Simulation summary

α-ThSi2-type LaSi2 by CHGNet 0.3.0 (machine-learned potential) → average volume per atom 21.6 Å3/atom
ErNi2Si2 (I4/mmm) by CHGNet 0.3.0 (machine-learned potential) → average volume per atom 14.7 Å3/atom [expt.: volume 14.84 Å³/atom (295 K, diffraction)]